| Crystal | Space group | System | Theory | Remark | Result | experimental value |
|---|---|---|---|---|---|---|
| BaSrHf₂O₆ | P4/mmm, no. 123 | under biaxial strain of -0.75% in the (001) plane | DFT (PBEsol) | - | lattice constant a 4.090 Å; lattice constant c 8.269 Å; density 8.139 g/cm³; mean distance to the nearest neighbour 2.217 Å; shortest distance from Ba to its first shell of neighbours 2.892 Å; longest distance from Ba to its first shell of neighbours 2.943 Å | - |
| NaInI₂O₆ | Pc, no. 7 | fixed NaLiI₂O₆ cell | HSE06 hybrid DFT | - | calculated band gap 1.71 eV | - |
| SiGe₂Sb₄ | P2₁/m, no. 11 | - | DFT (PBEsol) | - | density of states within about 0.4 eV of the Fermi level 0.343 states/eV per atom | - |
| Ta2CN | P3m1 | -2% biaxial strain in the (0001) plane | r²SCAN+D3(BJ)-ATM | - | calculated band gap 0.00 eV | - |
| Na₂SnCSbO₇ | P2₁/m, no. 11 | - | DFT (PBEsol) | - | mean distance from the Sb site to its 4 nearest neighbours 1.963 Å | - |
| K5AgS3 | P-62m | +3% biaxial strain in the (0001) plane, other dimensions held | DFT (PBEsol) | without LO-TO splitting | highest zone-center phonon 241 cm⁻¹ | - |
| Fe4Se3Te | - | sheet | DFT (PBEsol) | doubtful | density of states within about 0.2 eV of the Fermi level 0.744 states/eV per atom | - |
| Be2Zn2SeSTe2 | P3m1 | - | PET-OMat-S (machine-learned potential) | without LO-TO splitting | highest zone-center phonon 489 cm⁻¹ | - |
| aluminum phosphide (AlP) | P6̄m2, no. 187 | - | GFN1-xTB (tight binding) | - | energy relative to the zinc blende structure 331.2 meV/atom | - |
| SnPtS₄ | C2/m, no. 12 | fixed SnPtSe₄ cell | optB88-vdW | - | calculated smallest direct gap 1.010 eV | - |
| NbOsO₄ | Cmmm, no. 65 | uniaxial strain ε = +1% along [100] | r2SCAN meta-GGA | - | density of states within about 0.2 eV of the Fermi level 0.485 states/eV per atom; energy relative to the unstrained cell 1.304 meV/atom; uniaxial stress, positive in tension 3.886 GPa | - |
| BaK₂S₂ | P3̄m1, no. 164 | - | DFT (PBEsol) | - | electron effective mass 0.32 electron masses | - |
| CaGa2P2 | P63/mmc | +2.4% biaxial strain in the (0001) plane | CHGNet 0.3.0 (machine-learned potential) | - | energy relative to the unstrained cell 5.346 meV/atom; mean in-plane stress, positive in tension 1.644 GPa | - |
| iridium triantimonide (IrSb₃) | Im3̄, no. 204 | - | DFT (PBEsol) | - | volume 25.0 Å³ per atom | volume 24.73 Å³/atom (diffraction) |
| NbC | P-6m2 | - | optB88-vdW | without LO-TO splitting | highest zone-center phonon 475 cm⁻¹ | NbC (Fm-3m): zone-centre TO phonon 17 THz (zone-centre optical mode, TO and LO not distinguished) |
| HfZrTi2O8 | I-4 | - | DFT (PBEsol) | - | density 6.485 g/cm³; mean distance to the nearest neighbour 1.894 Å; lattice constant a 4.936 Å; lattice constant c 10.37 Å; mean distance from the Ti site to its 4 nearest neighbours 1.847 Å | - |